First-principles data

## orthorhombic AlFe (Imma, no. 74), +1% biaxial strain in the (001) plane
WC results
near-Fermi-level density of states (DOS, window half-width ≈ 0.2 eV): 0.778 states/eV per atom
⟨v_F⟩: 2.987 10⁵ m/s
DOS spin polarization near E_F: -47.80 %
largest atomic spin magnetic moment: 1.966 Bohr magnetons
experimental value: unstrained AlFe (Pm-3m): ordered moment 0 μB (for Fe)

## trigonal BiNb2Cs3O9 (P-3m1, no. 164)
DFT (PBEsol) results
G_Hill: 100.2 GPa
Young's modulus (Voigt–Reuss–Hill average): 244.1 GPa
stiffness matrix element C11: 276.4 GPa
stiffness matrix element C12: 77.08 GPa
stiffness matrix element C13: 78.50 GPa

## monoclinic VHfSe4 (P2/m, no. 10)
DFT (PBEsol) results
net magnetic moment μ: 0.19 μB/atom

## rhombohedral Au2PtBa3As3 (R32, no. 155)
DFT-LDA results
near-Fermi-level density of states (DOS, window half-width ≈ 0.4 eV): 0.286 states/eV per atom

## tetragonal ZnNi2Ge (P4/mmm, no. 123)
N12 results
minimum optical phonon frequency ω_min at the Γ point (imaginary modes negative): 92.95 cm⁻¹

## RhSn2 (I4/mcm)
WC results
remark: without LO-TO splitting
highest optical phonon frequency at Γ: 225 cm⁻¹

## Sr3CaRu4P4 (I4mm)
r2SCAN+SOC results
remark: doubtful: it includes the strain energy of another functional's geometry
ΔE_f: -0.95 eV/atom

## tetragonal ordered In0.5Al0.5Ge (P4/mmm, no. 123)
SCAN results
remark: doubtful
near-Fermi-level density of states (DOS, window half-width ≈ 0.2 eV): 0.380 states/eV per atom
⟨v_F⟩: 11.04 10⁵ m/s

## cubic BiRuZrLi (F-43m, no. 216)
r2SCAN meta-GGA results
m_e*: 0.34 m₀

## tetragonal TiCdCu2S4 (I-42m, no. 121), -1% uniaxial strain along [100]
r2SCAN meta-GGA results
minimum optical phonon frequency ω_min at the Γ point (imaginary modes negative): 61.39 cm⁻¹

## hexagonal CeSH (P63/mmc, no. 194)
WC results
near-Fermi-level density of states (DOS, window half-width ≈ 0.2 eV): 1.970 states/eV per atom
DOS spin polarization near E_F: 88.32 %
largest atomic spin magnetic moment: 0.844 Bohr magnetons

## monoclinic ordered Si0.5Sn0.25Ge0.25 (Cc, no. 9), -1% uniaxial strain along [001]
DFT (PBEsol) results
strain energy per atom: 0.890 meV/atom
uniaxial stress (tension positive): -1.196 GPa

## rhombohedral AuBa2P (R3m, no. 160)
DFT (PBEsol) results
volume: 34.9 Å3/atom

## tetragonal MnRb2Cl4Br2 (I4/mmm, no. 139)
MN15-L results
remark: doubtful
m_e*: 0.58 m₀

## orthorhombic Ba3SeTe2 (Immm, no. 71)
rev-vdW-DF2 results
bulk elastic modulus: 34 GPa

## cubic CdS (F-43m, no. 216), -1% uniaxial strain along [110]
PBEsol on HSE06 bands with spin–orbit coupling results
spherically averaged electron mobility μ_n (300 K): 414.2 cm²/(V s)
electron mobility μ_e in the loading direction at T = 300 K: 406.5 cm²/(V s)
electron mobility μ_e at 300 K averaged over directions normal to the stress axis: 418.1 cm²/(V s)
directionally averaged hole mobility at 300 K: 34.31 cm²/(V s)
300 K mobility of holes in the loading direction: 52.20 cm²/(V s)
300 K mobility of holes averaged over directions perpendicular to the stress: 25.37 cm²/(V s)
experimental value: unstrained CdS (sphalerite, F-43m): electron mobility 20 cm²/(V s); unstrained CdS (wurtzite, P63mc): hole mobility 50 cm²/(V s) (300 K)